Simulation summary

formula; space group; case; theory; remark; result; measured
cubic Ba2ZrSnO6; #225; Ga atom occupying a Sn lattice site, 1 in 4; r2SCAN+rVV10; -; "computed maximum gap around the Fermi energy 4.883 eV; computed energy gap between occupied and unoccupied states 0.000 eV"; undoped BaZr0.5Sn0.5O3 (alloy, Pm-3m): band gap = 4.2 eV (UV-vis diffuse reflectance at room temperature)
hexagonal CaHSBr; #186; Cl atom occupying a Br lattice site, 1 in 18; B3LYP; -; "computed maximum gap around the Fermi energy 5.564 eV; computed energy gap between occupied and unoccupied states 5.564 eV"; -
orthorhombic YAgSeTe; #35; neutral Se-site vacancy, 32-atom cell; HSE06; -; "computed maximum gap around the Fermi energy 1.526 eV; computed energy gap between occupied and unoccupied states 1.526 eV"; -
RbKAgP; Amm2; Sr substituting for Rb, 1 in 8; HSE06; -; "computed maximum gap around the Fermi energy 1.698 eV; computed energy gap between occupied and unoccupied states 0.000 eV"; -
InAlS3; C2/m; -; HSE06+D3(BJ); -; "computed maximum gap around the Fermi energy 2.468 eV; computed energy gap between occupied and unoccupied states 2.468 eV"; -
monoclinic ordered AlP0.875As0.125; #6; -; vdW-DF2; -; "computed maximum gap around the Fermi energy 1.742 eV; computed energy gap between occupied and unoccupied states 1.742 eV"; -
orthorhombic ordered Cd0.75Zn0.25S; #38; neutral Zn interstitial, 32-atom cell; PBEsol; doubtful; computed maximum gap around the Fermi energy 0.494 eV; -
orthorhombic MnAlF5; #63; Ge atom occupying an Al lattice site, 1 in 6; evGW@r2SCAN; doubtful: the run may have ended in a false, metastable or unconverged electronic or spin state; "computed maximum gap around the Fermi energy 4.464 eV; computed energy gap between occupied and unoccupied states 4.464 eV"; -
monoclinic Sb2AsS2; #12; -; HSE12s; -; "computed maximum gap around the Fermi energy 0.570 eV; computed energy gap between occupied and unoccupied states 0.570 eV"; -
tetragonal RbScF2Cl2; #123; -; HSE06; -; "computed maximum gap around the Fermi energy 6.175 eV; computed energy gap between occupied and unoccupied states 6.175 eV"; -
monoclinic ScGa3Al3N7; #8; P atom occupying a N lattice site (site 3 of 7), 1 in 21; DD-r2SCANH; -; "computed maximum gap around the Fermi energy 4.094 eV; computed energy gap between occupied and unoccupied states 4.094 eV"; -
Ca6SnO8; Fm-3m; S substituting for O (6-fold site), 1 in 16; r2SCAN+D3(BJ); -; "computed maximum gap around the Fermi energy 3.471 eV; computed energy gap between occupied and unoccupied states 3.471 eV"; -
triclinic Cd3Zn5S5Se3; #1; -; PBEsol; -; "computed maximum gap around the Fermi energy 1.135 eV; computed energy gap between occupied and unoccupied states 1.135 eV"; -
MgMoN2; P63/mmc; Ga substituting for Mo, 5.56% Ga; PBEsol; -; "computed maximum gap around the Fermi energy 0.603 eV; computed energy gap between occupied and unoccupied states 0.000 eV"; -
trigonal Hf2SnS4Se2; #156; P atom occupying a S lattice site (site 4 of 4), 1 in 16; MN15; doubtful: a missing or small moment may come from starting with too little spin, or none; "computed maximum gap around the Fermi energy 0.858 eV; computed energy gap between occupied and unoccupied states 0.000 eV; total spin moment per cell 0.000 μB; maximum spin magnetic moment on a single atom 0.000 μB"; -
orthorhombic FrRbMnF5; #47; O atom occupying a F lattice site (5-fold site), 1 in 20; r2SCAN0; -; "computed maximum gap around the Fermi energy 4.502 eV; computed energy gap between occupied and unoccupied states 4.502 eV; total spin moment per cell 1 μB; maximum spin magnetic moment on a single atom 3.506 μB"; -
Ag2CuAsSe4; I-4; -; HISS; -; "computed maximum gap around the Fermi energy 1.174 eV; computed energy gap between occupied and unoccupied states 1.174 eV"; -
Zn6SSe2Te3; Cm; Sb substituting for Se (site 2 of 2), 1 in 4; HSE06; doubtful: the cell isn't fully relaxed; "computed maximum gap around the Fermi energy 0.493 eV; computed energy gap between occupied and unoccupied states 0.000 eV; total spin moment per cell 0.500 μB; maximum spin magnetic moment on a single atom 0.145 μB"; -
monoclinic HfO2; P21/c; Y substituting for Hf, 25% Y; r²SCAN; -; "computed maximum gap around the Fermi energy 4.467 eV; computed energy gap between occupied and unoccupied states 0.000 eV"; undoped HfO2 (monoclinic, P21/c): band gap = 5.8 eV
β-V2O5; #11; -; DD-RSH-CAM; -; "computed maximum gap around the Fermi energy 3.718 eV; computed energy gap between occupied and unoccupied states 3.718 eV"; V2O5 (orthorhombic alpha-V2O5, Pmmn): optical gap = 2.47 eV (powder, UV-Vis absorption)
RbGdO2; R-3m; N substituting for O, 1 in 14; DD-RSH-CAM; doubtful; computed maximum gap around the Fermi energy 3.767 eV; -
InGaO3 II; -; Ni atom occupying a Ga lattice site, 1 in 8; BEEF-vdW; -; "computed maximum gap around the Fermi energy 0.331 eV; computed energy gap between occupied and unoccupied states 0.000 eV"; undoped InGaO3 (β-Ga2O3 type, C2/m): band gap = 3.3 eV (approximate)
Ag2Mo2O7; P-1; -; HISS; doubtful: the cell isn't fully relaxed; "computed maximum gap around the Fermi energy 4.157 eV; computed energy gap between occupied and unoccupied states 4.157 eV"; band gap = 2.63 eV (diffuse reflectance)
triclinic Ge6S3SeTe2; #1; neutral S-site vacancy (5-fold site), 24-atom cell; HSE06; -; "computed maximum gap around the Fermi energy 0.434 eV; computed energy gap between occupied and unoccupied states 0.434 eV"; -
orthorhombic Ca3Mn2O7; #36; Al atom occupying a Mn lattice site, 25% Al; HSE06; not the ground state; "computed maximum gap around the Fermi energy 1.257 eV; computed energy gap between occupied and unoccupied states 0.000 eV; total spin moment per cell 8 μB; maximum spin magnetic moment on a single atom 2.888 μB"; undoped Ca3Mn2O7 (Cmc21): band gap = 1.29 eV (polycrystal, 295 K, diffuse reflectance)
rhombohedral Y2C3N6; #167; Bi atom occupying an Y lattice site, 1 in 8; HSE06; -; "computed maximum gap around the Fermi energy 4.445 eV; computed energy gap between occupied and unoccupied states 4.445 eV"; -
orthorhombic Mg2GeO4; #70; neutral O-site vacancy, 28-atom cell; HSE06; -; "computed maximum gap around the Fermi energy 4.054 eV; computed energy gap between occupied and unoccupied states 4.054 eV"; Mg2GeO4 (spinel, Fd-3m): optical gap = 5.1 eV (film, spectroscopic ellipsometry)
hexagonal RaIn2P2; #194; -; r²SCAN; -; "computed maximum gap around the Fermi energy 0.251 eV; computed energy gap between occupied and unoccupied states 0.251 eV"; -
TiS3; -; 2D slab; r²SCAN; -; "computed maximum gap around the Fermi energy 0.529 eV; computed energy gap between occupied and unoccupied states 0.529 eV"; -
monoclinic ordered CdSe0.6Te0.4; #8; S atom occupying a Te lattice site (site 1 of 2), 1 in 6; r²SCAN; -; "computed maximum gap around the Fermi energy 0.585 eV; computed energy gap between occupied and unoccupied states 0.585 eV"; CdSe0.6Te0.4 (hexagonal, P63mc): band gap = 1.55 eV (film, optical absorption)
rhombohedral RuGaF6; #148; neutral Ga-on-Ru antisite, 32-atom cell; B3LYP; doubtful; computed maximum gap around the Fermi energy 2.869 eV; -
orthorhombic ordered Sn0.5Ge0.5N; #46; Sb atom occupying a Sn lattice site, 1 in 8; PBEsol; -; "computed maximum gap around the Fermi energy 0.495 eV; computed energy gap between occupied and unoccupied states 0.000 eV"; -